Calculated properties

Crystal & Space group & Case & Theory & Remark & Result & observed \\
\hline
MoReSe4 & P-6m2, #187 & - & PBE+D3(BJ) & - & lowest zone-center optical phonon frequency (negative if imaginary) 30.58 cm^-1 & - \\
B20 manganese monosilicide & P2_13, #198 & +1% biaxial (001) strain at constant perpendicular cell length & revTPSS & - & magnetization M 0.50 μB per atom & unstrained MnSi (P213): saturation moment per atom = 0.2 μB (magnetization measurement) \\
FeSmTb & P2_1/c, #14 & - & PBE & - & cell volume per atom 24.2 Å³ per atom & - \\
ordered W0.5Mo0.5Te2 & P-3m1, #164 & - & rev-vdW-DF2 & - & cell volume per atom 25.4 Å³ per atom & - \\
VGaTe4 & P2/m, #10 & uniaxial strain ∥ [001]: -1% & PBE+D3(BJ) & - & DOS within ~0.4 eV of E_F 0.599 states/eV per atom; largest local magnetic moment (spin contribution) 1.137 μB & - \\
cuprous chromite (CuCrO2) & C2/m, #12 & (001) biaxial strain, ε = +1% & PBEsol & - & longest Cu bond length in the first coordination shell 1.837 angstrom; lattice strain Δd/d_0 of the (001) planes -0.618 % & - \\
RuTiPb2O6 & P4/mmm, #123 & - & PBE & doubtful & magnetization M 0.04 μB per atom & - \\
NaAgB2H8 & P3m1 & - & PBEsol & - & a-axis length 4.349 angstrom; cell parameter along the c axis 8.088 angstrom; density ρ 2.012 g/cm^3; ⟨d_NN⟩ 1.370 angstrom & - \\
Nb2Zr3N5 & R-3m, #166 & - & SevenNet-0 (machine-learned potential) & - & modulus of rigidity (Hill average) 84.34 GPa; Young's modulus (Voigt–Reuss–Hill average) 230.4 GPa; second-order elastic constant C11 390.6 GPa; second-order elastic constant C12 223.2 GPa; second-order elastic constant C13 247.1 GPa; second-order elastic constant C33 363.3 GPa & - \\
ordered Sn0.25Si0.25Ge0.5 & R3m, #160 & - & RPBE+SOC & - & DOS within ~0.2 eV of E_F 0.048 states/eV per atom & - \\
CuSc2KO4 & C2/m, #12 & at a pressure of 4 GPa & rVV10 & - & calculated smallest direct gap 2.865 eV & - \\
ordered Ga0.5Al0.5P & Pmc2_1, #26 & - & PBEsol & without LO-TO splitting & ω_max(Γ) 434 cm^-1 & - \\
Co3Pt2Fe3 & P-4m2, #115 & +1% biaxial (001) strain at constant perpendicular cell length & PBEsol & - & DOS within ~0.2 eV of E_F 1.010 states/eV per atom; spin polarization near the Fermi level -62.05 %; largest local magnetic moment (spin contribution) 2.752 μB & - \\
B2 WMo & Pm-3m & +1.5% biaxial strain in the (001) plane & PBE+rVV10L & - & DOS within ~0.2 eV of E_F 0.536 states/eV per atom; E_strained − E_unstrained 11.69 meV/atom; mean biaxial stress (tension positive) 7.923 GPa & - \\
CoNaSiO4 & Pnma, #62 & - & PBE+U & - & cell volume per atom 11.3 Å³ per atom & - \\
HfTi2CrN4 & Pmmm, #47 & (001) biaxial strain, ε = -2% & PBEsol & - & magnetization M 0.21 μB per atom & - \\
Ga2HgBa2O6 & R-3m, #166 & - & PBEsol & - & formation energy -1.76 eV atom⁻¹ & - \\
VTa3O10 & Pm, #6 & at a pressure of 3 GPa & PET-OMAD-S (machine-learned potential) & - & cell volume per atom 12.9 Å³ per atom & - \\
ordered Sn0.5Ge0.5O2 & I-4, #82 & - & revPBE & - & cell volume per atom 19.7 Å³ per atom & - \\
tellurium (Te) & C2/m, #12 & - & LDA & doubtful: it relaxed to a cell whose proportions differ from the given one's by over 8% & DOS within ~0.2 eV of E_F 0.532 states/eV per atom; average electron speed at the Fermi level 8.738 10⁵ m/s & - \\
InMn3Ti3Sb & Amm2, #38 & - & PBEsol & doubtful & cell volume per atom 15.4 Å³ per atom & - \\
Pd4YB & P6/mmm, #191 & - & LAK & doubtful: it includes the strain energy of another functional's geometry & formation energy -0.49 eV atom⁻¹ & - \\
Al3ScO6 & Cm, #8 & at the lattice parameters of GaAl3O6 & PBE & - & hole effective mass m_h* harmonically averaged over directions 0.806 m0 & - \\
Au7Cu & C2/m & - & EAM (force field) & - & cell volume per atom 16.0 Å³ per atom & - \\
manganese ditelluride (MnTe2) & Pa-3, #205 & +3% biaxial (110) strain at constant perpendicular cell length & PBE & - & DOS within ~0.4 eV of E_F 0.681 states/eV per atom; spin polarization near the Fermi level -11.61 %; largest local magnetic moment (spin contribution) 3.522 μB; mean biaxial stress (tension positive) 2.978 GPa & unstrained MnTe2 (Pa-3): ordered moment = 4.28 μB (for Mn, at 4 K) \\
Be3CaO4 & Amm2 & - & PBE+U & - & average electron effective mass 0.51 m0 & - \\
Al5PAs2Sb2 & Imm2 & on the lattice of Ga5PAs2Sb2 & PBEsol & - & calculated smallest direct gap 0.565 eV & - \\
Zn2PI & R-3m, #166 & - & LDA & - & DOS within ~0.2 eV of E_F 0.264 states/eV per atom; average electron speed at the Fermi level 5.642 10⁵ m/s & - \\
NbPbAsO6 & P312, #149 & - & HSE06@PBE & - & calculated band-gap energy 2.63 eV & - \\
Sn2NiCuAg4 & Pm, #6 & (010) biaxial strain, ε = -2.4% & PBEsol & - & a-axis length 4.836 angstrom; b-axis length 4.669 angstrom; cell parameter along the c axis 5.716 angstrom; density ρ 10.18 g/cm^3; ⟨d_NN⟩ 2.741 angstrom; minimum first-shell coordination distance d_min of Sn 2.725 angstrom & - \\
Nb2Zr2HfN5 & R3m, #160 & uniaxial strain ∥ [0001]: -1% & MACE-MPA-0 (machine-learned potential) & - & cell volume per atom 11.6 Å³ per atom & - \\
CoCu5SbO6 & Cc, #9 & - & PBE+U & - & largest local magnetic moment (spin contribution) 2.700 μB & - \\